SrPbHf2O6 [P4/mmm] by DFT-PBEsol → elastic modulus C$_{33}$ 365.9 GPa, elastic modulus C$_{44}$ 77.32 GPa, polycrystalline Poisson's ratio ν (Hill average) 0.267, longitudinal wave velocity of the polycrystalline aggregate 5.867 km s⁻¹, v$_t$ (polycrystal) 3.308 km s⁻¹, Debye temperature from elastic constants 456.9 K
Zn$_4$HgAs$_3$ [P4/mmm, no. 123] by optB88-vdW → elastic modulus C$_{33}$ 29.39 GPa, elastic modulus C$_{44}$ 6.24 GPa, polycrystalline Poisson's ratio ν (Hill average) 0.336, longitudinal wave velocity of the polycrystalline aggregate 2.542 km s⁻¹, v$_t$ (polycrystal) 1.264 km s⁻¹, Debye temperature from elastic constants 150.1 K
AlIn$_2$As$_3$ [P3m1, no. 156] by DFT (LDA) → elastic modulus C$_{33}$ 121.9 GPa, elastic modulus C$_{44}$ 28.06 GPa, polycrystalline Poisson's ratio ν (Hill average) 0.285, empirical Vickers hardness estimate 4.837 GPa, longitudinal wave velocity of the polycrystalline aggregate 4.539 km s⁻¹, v$_t$ (polycrystal) 2.489 km s⁻¹
lanthanum yttrium oxide [P3m1, no. 156] by DFT-PBEsol → elastic modulus C$_{33}$ 151.8 GPa, elastic modulus C$_{44}$ 72.03 GPa, polycrystalline Poisson's ratio ν (Hill average) 0.363, longitudinal wave velocity of the polycrystalline aggregate 5.457 km s⁻¹, v$_t$ (polycrystal) 2.528 km s⁻¹, Debye temperature from elastic constants 346.6 K
ordered CuIn$_{0.5}$Ga$_{0.5}$O$_2$ [P$\bar{6}$m2, no. 187] by r2SCAN+D4 → elastic modulus C$_{33}$ 438.3 GPa, elastic modulus C$_{44}$ 23.45 GPa
Al3P2Sb [P3m1] by DFT-PBE → elastic modulus C$_{33}$ 139.5 GPa, elastic modulus C$_{44}$ 33.51 GPa, polycrystalline Poisson's ratio ν (Hill average) 0.258, empirical Vickers hardness estimate 5.868 GPa, longitudinal wave velocity of the polycrystalline aggregate 6.215 km s⁻¹, v$_t$ (polycrystal) 3.547 km s⁻¹
C40 CrSi2 [P6222] by DFT-PBEsol → elastic modulus C$_{33}$ 438.9 GPa, elastic modulus C$_{44}$ 160.4 GPa, polycrystalline Poisson's ratio ν (Hill average) 0.186, longitudinal wave velocity of the polycrystalline aggregate 9.168 km s⁻¹, v$_t$ (polycrystal) 5.692 km s⁻¹, Debye temperature from elastic constants 825.6 K; vs experiment: C33 = 385.2 GPa (single crystal), C44 = 149.1 GPa (single crystal), Poisson's ratio = 0.16 (single crystal), Debye temperature = 793 K (single crystal, from elastic constants, from the single-crystal elastic constants of Nakamura)
BeLiAs [P4/nmm, no. 129] by DFT-PBE → elastic modulus C$_{33}$ 94.93 GPa, elastic modulus C$_{44}$ 35.19 GPa, polycrystalline Poisson's ratio ν (Hill average) 0.241, longitudinal wave velocity of the polycrystalline aggregate 5.372 km s⁻¹, v$_t$ (polycrystal) 3.137 km s⁻¹, Debye temperature from elastic constants 424.7 K